First-principles data

## trigonal Ag₅HgSbO₆ in P3̄1c
r²SCAN+rVV10 results
calculated band gap: 0.00 eV

## tetragonal MgTi₃ON₃ in P4/mmm
r2SCAN results
volume: 9.5 Å³ per atom

## Ni6SbTe2 in I4mm
r2SCAN results
volume: 15.1 Å³ per atom

## hexagonal intermetallic Ba₆Sn₂Bi in P6̄2m
r2SCAN results
energy of formation: -0.78 eV per atom

## AgGaO2 in Pna21, temperature: 300
Boltzmann equation in PET-MAD, on a structure that the potential relaxed and DFT didn't results
mean lattice thermal conductivity at 300 K by the Boltzmann equation in a learned potential: 0.91 W/(m K)
lattice thermal conductivity in its best direction at 300 K by the Boltzmann equation in a learned potential: 0.96 W/(m K)
lattice thermal conductivity in its worst direction at 300 K by the Boltzmann equation in a learned potential: 0.84 W/(m K)
ratio of the best direction's lattice thermal conductivity to the worst's at 300 K by the Boltzmann equation in a learned potential: 1.15
mean lattice thermal conductivity with one isotope of each element at 300 K by the Boltzmann equation in a learned potential: 0.91 W/(m K)
mean width of the phonons, as a share of their frequency, at 300 K by the Boltzmann equation in a learned potential: 6.6 %

## orthorhombic intermetallic Ca₃PbSn₂ in Cmcm
r2SCAN results
volume: 30.8 Å³ per atom

## tetragonal HgZn₃S₄ (mercury zinc sulfide) in I4̄2m
r2SCAN results
volume: 21.0 Å³ per atom

## cubic Nb₃Sb (niobium antimonide) in Pm3̄n
r2SCAN results
resistivity at 300 K: 75.2 μΩ cm
observed: resistivity = 72 μΩ cm (single crystal, 300 K, four-probe ac)

## Tl2PbMo2O8 in R-3m
r2SCAN results
density-of-states mass of the electrons: 5.74 mₑ
electron mass in the lightest direction: 1.32 mₑ
electron mass in the heaviest direction: 34.47 mₑ
electrons' distance to the next band at their edge: 0.00 eV
density-of-states mass of the holes: 5.83 mₑ
hole mass in the lightest direction: 1.85 mₑ

## hexagonal Ti₃Co₃B₂P in P6̄2m
r2SCAN results
volume: 10.8 Å³ per atom

## orthorhombic KNaTe (potassium sodium telluride) in Pnma
r²SCAN+rVV10 results
lowest optical vibration: 46 cm⁻¹
highest vibration at Γ, with the longitudinal shift: 191 cm⁻¹
frequency of Na in step with its own copies: 155 cm⁻¹

## monoclinic Cs₂CdTiSe₄ (cesium cadmium titanium selenide) in C2/c
HSE06 results
calculated least direct gap: 2.33 eV

## tetragonal CaRu₂Al₂B (calcium ruthenium aluminum boride) in P4/mmm
r2SCAN results
calculated band gap: 0.00 eV

## CaPd2As2 in I4/mmm
r2SCAN results
root-mean-square Fermi velocity: 7.14 10⁵ m/s

## cubic Cs₂KInCl₆ (cesium potassium indium chloride) in Fm3̄m
HSE06 results
calculated least direct gap: 5.05 eV

## cubic MgPtSi (magnesium platinum silicide) in F4̄3m
r2SCAN results
volume: 17.4 Å³ per atom

## orthorhombic KHgAsO₄ in Fdd2
r2SCAN results
volume: 15.2 Å³ per atom

## monoclinic KTeO₂F in Cm
r2SCAN results
volume: 19.1 Å³ per atom

## Be(OH)2 in P212121
r2SCAN results
density: 1.97 g/cm³
energy above competing phases: -8 meV/atom
cohesive energy: 4.66 eV/atom
observed: density = 1.92 g/cm³ (behoite (β)), cohesive energy = 517.98 kcal/mol, or 4.4924 eV per atom (single crystal, atomization enthalpy at 298.15 K)

## cubic intermetallic Nb₆NiPd in Pm3̄
r²SCAN+rVV10 results
mean absorption of a small sphere in water from 700 to 1350 nm: 2.7 μm² per μm³
mean absorption of a small sphere in water from 400 to 700 nm: 9.5 μm² per μm³

## ZnCl2 in P42/nmc
rev-vdW-DF2 results
density: 3.12 g/cm³
energy above competing phases: -667 meV/atom
observed: density = 3.09 g/cm³ (β, calculated from lattice parameters)

## orthorhombic ZnGeP₂ in Pna2₁
r2SCAN results
energy of formation: -0.28 eV per atom
observed: ZnGeP2 (I-42d): formation enthalpy = -96.7 kJ/mol, or -0.251 eV/atom

## Be3As2 in I-42d
r²SCAN with spin-orbit coupling results
spin splitting at the conduction edge in r2SCAN: 0.000 meV
Rashba coefficient of the conduction edge in r2SCAN: 0.00 eV Å
valley splitting of the valence edge in r2SCAN: 0.000 meV

## NaTaW2S6 in P-62m, temperature: 300
Boltzmann equation in PET-MAD, on a structure that the potential relaxed and DFT didn't results
mean lattice thermal conductivity at 300 K by the Boltzmann equation in a learned potential: 11.59 W/(m K)
lattice thermal conductivity in its best direction at 300 K by the Boltzmann equation in a learned potential: 16.90 W/(m K)
lattice thermal conductivity in its worst direction at 300 K by the Boltzmann equation in a learned potential: 0.97 W/(m K)
ratio of the best direction's lattice thermal conductivity to the worst's at 300 K by the Boltzmann equation in a learned potential: 17.43
mean lattice thermal conductivity with one isotope of each element at 300 K by the Boltzmann equation in a learned potential: 11.89 W/(m K)
mean width of the phonons, as a share of their frequency, at 300 K by the Boltzmann equation in a learned potential: 0.7 %

## rhombohedral Y₆WO₁₂ (yttrium tungsten oxide) in R3̄
HSE06 results
net moment: 0.00 μB per atom

## CuGeBO4 in I-4
r2SCAN results
density: 4.71 g/cm³
energy above competing phases: 121 meV/atom
cohesive energy: 5.32 eV/atom

## rhombohedral GaAlSb₂ (gallium aluminum antimonide) in R3m
HSE06 results
calculated least direct gap: 0.99 eV

## BaTeO3 in Pm-3m
r²SCAN+rVV10 results
calculated band gap: 0.00 eV
observed: BaTeO3 (P21/m): optical gap = 3.8 eV (from a Tauc plot for direct transitions, at an unstated temperature, by diffuse reflectance, on a powder)

## RbLiSnO2 in C2/m
optB86b-vdW results
net moment: 0.00 μB per atom

## tetragonal SnWO₄ (tin tungsten oxide) in I4₁/a
r²SCAN, of the electrons alone, at long wavelengths results
refractive index: 2.340
birefringence: 0.139

## rhombohedral LuCu₃(BO₃)₂ in R3̄, compare: mixture
LDA against the same mixture results
energy in LDA above the mixture of its competing phases: 191 meV per atom

## SrIrPb3 in I4mm
anisotropic Eliashberg theory in PBEsol results
superconducting temperature by anisotropic Eliashberg theory: 0.2 K